[rSCAN] VTaTi2O8 (#25): density of states within about 0.4 eV of the Fermi level = 0.204 states/eV per atom, spin polarisation near the Fermi level = 69.92 %, largest spin moment on one atom = 1.454 μB
[PW91] AlW2Ti2C3 (#156): density of states within about 0.4 eV of the Fermi level = 0.295 states/eV per atom
[DFT (PBEsol)] YVO3 (Pnma), started as Pnma: density of states within about 0.4 eV of the Fermi level = 0.477 states/eV per atom, spin polarisation near the Fermi level = 97.20 %, largest spin moment on one atom = 1.769 μB [experiment: ordered moment 1.6 μB (distorted perovskite, below 71 K, for V, neutron scattering)]
[DFT (PBEsol)] V2Nb4C3N3 (#156), biaxially strained by +3% in the (11-20) plane, cell otherwise fixed: density of states within about 0.4 eV of the Fermi level = 0.534 states/eV per atom, energy relative to the unstrained cell = 36.74 meV/atom, mean in-plane stress, positive in tension = 17.44 GPa
[r2SCAN meta-GGA] C36 NbCo2 (P63/mmc), at 5 GPa: density of states within about 0.4 eV of the Fermi level = 1.384 states/eV per atom
[DFT (PBEsol)] ordered NiGe0.5Si0.5 (#11), (001)-plane biaxial strain: +1%: density of states within about 0.4 eV of the Fermi level = 0.281 states/eV per atom, energy relative to the unstrained cell = 1.969 meV/atom, mean in-plane stress, positive in tension = 2.748 GPa
[DFT (PBE)] TaNb2TiO8 (#6), (010)-plane biaxial strain: +2.4%: density of states within about 0.4 eV of the Fermi level = 0.454 states/eV per atom, spin polarisation near the Fermi level = 4.36 %, mean in-plane stress, positive in tension = 7.262 GPa
[PW91] CoTe2 (Pa-3): density of states within about 0.4 eV of the Fermi level = 0.674 states/eV per atom
[r2SCAN meta-GGA] V3Al3N8 (#174), +1.6% uniaxial strain parallel to [1-100] (remark: doubtful): density of states within about 0.4 eV of the Fermi level = 0.161 states/eV per atom
[DFT-LDA] TiRe3S4Te4 (R3m): density of states within about 0.4 eV of the Fermi level = 0.492 states/eV per atom
[WC] ordered Ta0.5Nb0.5W (#15): density of states within about 0.4 eV of the Fermi level = 0.710 states/eV per atom
[r2SCAN+rVV10] Nb2SnBa3O9 (#123): density of states within about 0.4 eV of the Fermi level = 0.185 states/eV per atom